First-principles data

epsilon-nickel nitride, under uniaxial strain of -2% in the [11-20] direction by DFT-PBEsol → atomic volume 9.5 Å3/atom
Ta6NiAs2 (space group No. 189) by SevenNet-l3i5 (machine-learned potential) → lowest zone-centre optic mode frequency (negative when imaginary) 60.05 cm^-1
Cs2YScTe4 (space group No. 164) by DFT-PBEsol → atomic volume 36.1 Å3/atom
V8Hg (space group No. 139) by optB88-vdW → DOS within ~0.2 eV of E_F 1.234 states/eV per atom
Fe5Co2Ni (space group No. 22) by DFT (r2SCAN) (remark: doubtful: it includes the strain energy of another functional's geometry) → formation energy 0.04 eV per atom
Nb3MoRu2 (space group No. 123), +1% isotropic strain within the (001) plane by hybrid DFT (HSE06) → calculated band-gap energy 0.00 eV
BaSrAg2Au2Sn2Se8 (space group P2) by hybrid DFT (HSE06) → calculated band-gap energy 1.23 eV
Rb2InBiBr6 (space group No. 225) by evGW0@r2SCAN → calculated lowest direct band-gap energy E_dir 1.684 eV, median energy of optical transitions 4.174 eV
Cu2PbSnSeTe3 (space group No. 40) by hybrid DFT (HSE06) (remark: doubtful: it includes the strain energy of another functional's geometry) → formation energy -0.27 eV per atom
TiBiO3 (space group No. 221) by r2SCAN+rVV10 → DOS within ~0.2 eV of E_F 0.494 states/eV per atom
C15 ZrFe2 (space group No. 227), -0.5% isotropic strain within the (001) plane by EAM (force field) → atomic volume 13.6 Å3/atom [measured: unstrained ZrFe2 (Fd-3m): volume = 14.83 Å³/atom (diffraction)]
C6H8N2O2 (space group P21/c), -1.2% biaxial strain in the (001) plane by HSE06+D3(BJ) → calculated band-gap energy 3.23 eV